DFT results

compound; symmetry; system; functional; remark; result; expt.
NaScSi2O6; C2/c; -; GGA-PBEsol; -; "a 9.856 Å; b-axis length 9.030 Å; cell parameter along the c axis 5.352 Å; theoretical density 3.214 g/cc; average nearest-neighbor distance ⟨dNN⟩ 1.740 Å; interaxial angle β in the conventional cell 107.3 degrees"; a = 9.844, b = 9.044, c = 5.354 Å (X-ray diffraction, on the paper's own axes)
FeB-type TiSi(010) slab; Pnma, no. 62; 3.6 Å film; r2SCAN meta-GGA; -; E_vac − EF 4.3 eV; -
tetragonal MnFeGe₄(100) slab; I422, no. 97; 8.9 Å film; MACE-MPA-0 (machine-learned potential); -; surface formation energy 1.1 J m-2; -
trigonal HfWCN; P3m1, no. 156; zirconium at the hafnium position (ZrHf), 1 in 9; PW91; -; density of states within about 0.4 eV of the Fermi energy 0.375 states/eV per atom; -
monoclinic Mo₄S₃Te₅; Cm, no. 8; neutral tellurium vacancy (VTe) (site 2 of 5), 24-atom cell; r2SCAN+rVV10; -; "average nearest-neighbor outward relaxation at the defect site -0.070 Å; maximum change in position of a host atom 0.084 Å"; -
monoclinic Ti₂BC; P2₁/m, no. 11; -; rev-vdW-DF2; -; theoretical energy gap 0.0 eV; -
rhombohedral In₂SeS; R3m, no. 160; sheet, 4 layers; HSE06@PBE; doubtful; ionisation energy 6.3 eV; -
ScBN2; C2/m; (110) surface, 7.8 Å film; BLYP; -; electron affinity (EA) 2.3 eV; -
tetragonal Hf₄N₃; I4/mmm, no. 139; -; PET-OMat-S (machine-learned potential); -; formation enthalpy -1.6 eV atom⁻¹; -
rhombohedral Ru₄Ge₃Si; R3, no. 146; neutral ruthenium-on-silicon antisite defect (RuSi), 32-atom cell, from the pure elements; SevenNet-l3i5 (machine-learned potential); -; E_form 1.9 eV; -
trigonal NbWMo₂S₈; P3m1, no. 156; bismuth at the molybdenum position (BiMo) (site 2 of 2), 1 in 6; PET-MAD-S 1.6 (machine-learned potential); doubtful: it includes the strain energy of another functional's geometry; energy of substitution 5.4 eV; -
CaFeP2O7; P-1; -; r2SCAN meta-GGA; -; theoretical ε(lowest unoccupied) − ε(highest occupied) 0.848 eV; -
NaInO2; R-3m; neutral Cu interstitial, 28-atom cell, from the pure elements; MACE-MPA-0 (machine-learned potential); -; E_form 3.3 eV; -
WZ AlAs(101̄0) slab; -; 13.9 Å film; LAK; -; theoretical energy gap 2.1 eV; bulk AlAs (zinc blende, F-43m): band gap = 2.1 eV (photoresponse of surface barrier contact)
trigonal Nb₂S₂SeTe; P3m1, no. 156; neutral selenium vacancy (VSe), 24-atom cell; GGA-PBE; doubtful; density of states within about 0.4 eV of the Fermi energy 0.608 states/eV per atom; -
monoclinic ZrGeO₄(100) slab; C2/m, no. 12; 11.2 Å film; HSE06@PBE; -; electron affinity (EA) 2.8 eV; -
rhombohedral InAlZnO₄(112̄0) slab; R3m, no. 160; 6.6 Å film; HSEsol; -; theoretical smallest direct gap 3.237 eV; -
corundum-type In₂O₃(0001) slab; -; 4.9 Å film; GGA-PBE; -; electron affinity (EA) 4.4 eV; In2O3 (Ia-3): electron affinity = 4.5 eV
monoclinic InTaS₂Se₂; P2₁/c, no. 14; -; GGA-PBEsol; -; "a 6.306 Å; b-axis length 6.344 Å; cell parameter along the c axis 6.376 Å; interaxial angle β in the conventional cell 95.85 degrees"; -
tetragonal BeZnO₂(110) slab; I4̄2d, no. 122; 4.6 Å film; GGA-PBEsol; -; electron affinity (EA) 3.6 eV; -
tetragonal BaAg₂As₂; I4/mmm, no. 139; -; GGA-PBE; -; "a 4.582 Å; cell parameter along the c axis 11.42 Å"; a = 4.603, c = 10.867 Å (single crystal, 295 K, single-crystal and powder X-ray diffraction)
hcp Y; P63/mmc; (10-10) surface, 12.5 Å film; GGA-PBE; -; E_vac − EF 3.3 eV; Y (P63/mmc): work function = 2.98 eV
tetragonal GaAlN₂(110) slab; P4/mmm, no. 123; 4.1 Å film; r2SCAN+SOC; -; surface formation energy 1.3 J m-2; -
α-quartz SiO2; P3221; N substituting for O, 5.56% N; WC; -; "total spin moment per cell 1 μ_B; largest local magnetic moment (spin contribution) 0.291 μ_B"; -
monoclinic InGaSe₂; Pm, no. 6; -; PET-OMat-S+D3(BJ) (machine-learned potential); -; volume 27 Å³/atom; -
tetragonal Hf₄TiN₅(110) slab; I4/mmm, no. 139; 6.7 Å film; GGA-PBEsol; -; "average nearest-neighbor distance ⟨dNN⟩ 2.147 Å; separation of the film's two opposite outermost atomic planes 4.696 Å; minimum distance between any two atoms 1.986 Å"; -
Al2NP; P3m1; (11-20) surface, 8.6 Å film; GGA-PBEsol; -; electron affinity (EA) 4.0 eV; -
Ge2Si5C; I-4; (100) surface, 7.9 Å film; GGA-PBE; -; surface formation energy 1.3 J m-2; -
hexagonal CoCu; P6̄m2, no. 187; -; GGA-PBEsol; -; "density of states within about 0.2 eV of the Fermi energy 1.035 states/eV per atom; average Fermi velocity 3.121 10⁵ m/s; spin polarisation of the electronic states near the Fermi level -67.29 %; largest local magnetic moment (spin contribution) 1.619 μ_B; GH 72.78 GPa; E_VRH 194.2 GPa"; -
rock-salt PaN; -; neutral interstitial carbon atom (Cᵢ), 32-atom cell; r2SCAN meta-GGA; -; density of states within about 0.4 eV of the Fermi energy 0.702 states/eV per atom; -
rhombohedral Pt₂STe; R3m, no. 160; sheet, 3 layers; PBE+D3(BJ); -; density of states within about 0.2 eV of the Fermi energy 0.521 states/eV per atom; -
MoSSe; P63mc; sheet, 4 layers; PBE+D3(BJ); doubtful; electron affinity (EA) 3.6 eV; -